With DFT-PBEsol, we obtain for the (0001) surface of WMo3 in R-3m (3.7 Å film) an E_vac − E_F of 4.18 eV.

With DFT-r2SCAN, we obtain for Sn substituting for Al (site 2 of 5) in GaAl5Sb6 in Pm (1 in 10) (remark: doubtful: it includes the strain energy of another functional's geometry) a ΔE_sub of 1.23 eV.

Calculations on the (11-20) surface of CoCu in R-3m (6.2 Å film) with DFT-PBEsol yield a surface formation energy of 2.33 J/m2.

Calculations on Cd substituting for Al in AlSb in F-43m (1 in 27) with DFT-PBEsol yield an a-axis length of 6.178 Å, an average distance from the dopant site to its 4 nearest neighbors of 2.752 Å and a relative change in mean atomic volume of 0.422 %.

Calculations on a neutral missing Te atom (v_Te) (next to 3 As) in Ge2As2Te5 in P-3m1, No. 164 (36-atom cell, from the pure elements) with rVV10 yield a ΔE_f of 1.59 eV.

Calculations on a (100)-oriented RuCoSi2 surface in P21, No. 4 (9.2 Å film) with DFT-PBE yield an electronic density of states near the Fermi level (within about 0.2 eV) of 0.500 states/eV per atom and a highest spin moment of any atom of 0.001 μB.

With DFT-r2SCAN, we obtain for Br substituting for Se (site 2 of 6) in a sheet of Zr3HfSe8 (1 in 24) (remark: doubtful) an E_vac − E_F of 4.94 eV.

Calculations on ordered SnS0.8Se1.2 in P-3m1, No. 164 with PET-OMat-S+D3(BJ) (machine-learned potential) yield an E_f of -0.43 eV atom⁻¹.

Calculations on a (11-20)-oriented HfWN2 surface in P-6m2, No. 187 (7.4 Å film) with DFT-PBE yield an electronic density of states near the Fermi level (within about 0.2 eV) of 0.561 states/eV per atom.

With DFT-PBE, we obtain for a (010)-oriented W3Ge2Si4 surface in Fmm2, No. 42 (20.8 Å film) a surface formation energy of 1.88 J/m2.

With DFT-PBE, we obtain for a neutral Rb vacancy (11-fold site) in Rb3Bi in P63/mmc (24-atom cell) (remark: doubtful) an electronic density of states near the Fermi level (within about 0.4 eV) of 0.360 states/eV per atom.

Calculations on a (110)-oriented SnGeSi surface in C2/m, No. 12 (7.9 Å film, hydrogen-capped) with PW91 (remark: doubtful: it includes the strain energy of another functional's geometry) yield a surface formation energy with respect to the bulk and H2 molecules of 0.411 J/m2.

Calculations on Sn2Si9Ge in Fmm2, No. 42 with vdW-DF2 yield a CBM effective mass of 0.19 m_0.

Calculations on a sheet of ScGe2SbSe5 in P3m1 (2 layers) with rev-vdW-DF2 yield an average nearest-neighbor distance of 2.760 Å, a thickness between the outermost atoms of 29.22 Å and an average layer-to-layer distance of 16.09 Å.

With PBEsol+SOC, we obtain for a (111) film of Al (about 9 Å thick) an E_vac − E_F of 4.11 eV.

Calculations on a (110)-oriented cubic SrF2 surface (10.2 Å film) with DFT-PBEsol yield a valence band maximum below the vacuum level of 6.47 eV. In the lab, SrF2 (Fm-3m) shows an ionisation energy of 10.96 eV (printed as work function, counted from valence band top).

With DFT-PBE, we obtain for a neutral Ti antisite on the Hf site (Ti_Hf) in ordered Hf0.2Ti0.8N in R-3m, No. 166 (40-atom cell, from the pure elements) (remark: doubtful: it includes the strain energy of another functional's geometry) a ΔE_f of -0.20 eV.

With SevenNet-0 (machine-learned potential), we obtain for ordered Ga0.5Al0.5Sb in R3m, No. 160 an E_f of -0.17 eV atom⁻¹.

Calculations on a neutral Te antisite on the Mo site (Te_Mo) in TaMoS3Te in P3m1, No. 156 (24-atom cell) with PBE+D3(BJ) yield an average outward movement of the atoms coordinating the defect site of 0.302 Å and a largest host-atom relaxation distance of 0.302 Å.

With DFT (LDA), we obtain for Na3LiH4 in Pm-3m an ε_∞ (isotropic average) of 3.498.

Calculations on AuAg3 in R-3m, No. 166 with MACE-MPA-0 (machine-learned potential) yield a volume per atom of 18.0 Å³ per atom.

With DFT-PBE, we obtain for a (001)-oriented rocksalt ScBi surface in Fm-3m, No. 225 (14.9 Å film) an E_vac − E_F of 4.10 eV.

With DFT-r2SCAN, we obtain for PbSb2O6 in P-31m, No. 162 an a-axis length of 5.318 Å and a length of lattice vector c of 5.409 Å. Experiment gives it a = 5.295, c = 5.372 Å (single crystal, single-crystal X-ray diffraction).

With PW91, we obtain for a neutral Al antisite on the Pt site (Al_Pt) in fluorite-type PtAl2 in Fm-3m, No. 225 (24-atom cell, Al-rich) (remark: doubtful: it includes the strain energy of another functional's geometry) a ΔE_f of 0.16 eV.

Calculations on a (001)-oriented scheelite-type NaO4I surface in I41/a, No. 88 (5.9 Å film) with DFT-r2SCAN yield a valence band maximum below the vacuum level of 8.66 eV.

With DFT-PBE, we obtain for a two-dimensional (2D) nanosheet of HfZr2SeS5 (remark: doubtful: it includes the strain energy of another functional's geometry) an E_f of -1.52 eV atom⁻¹.

Calculations on InGaSSe in P-6m2 with PBE+D3(BJ) yield a volume per atom of 25.3 Å³ per atom.

With RPBE, we obtain for a neutral missing O atom (v_O) (site 1 of 2) in NaO in P-62m, No. 189 (36-atom cell) a computed maximum bandgap in the neighbourhood of the Fermi energy of 2.093 eV and a computed energy of the lowest unoccupied state relative to the highest occupied state of 2.093 eV.

With DFT (LDA), we obtain for a two-dimensional (2D) nanosheet of 3R-MoTe2 in R3m, No. 160 (4 layers) (remark: doubtful) a valence band maximum below the vacuum level of 5.09 eV. When MoTe2 (P63/mmc) is measured, the ionisation energy is 4.9 eV ((0001) face, photoemission).

Calculations on ordered Sn0.5Si0.25Ge0.25O2 in Immm, No. 71 with DFT-PBEsol yield a CBM effective mass of 0.19 m_0.

With DFT-PBEsol, we obtain for a two-dimensional (2D) nanosheet of ordered ZrS1.5Te0.25Se0.25 an electron affinity χ of 5.26 eV.

With DFT-PBEsol, we obtain for NaLi5CdBr8 in Immm, No. 71 a bulk elastic modulus of 24 GPa.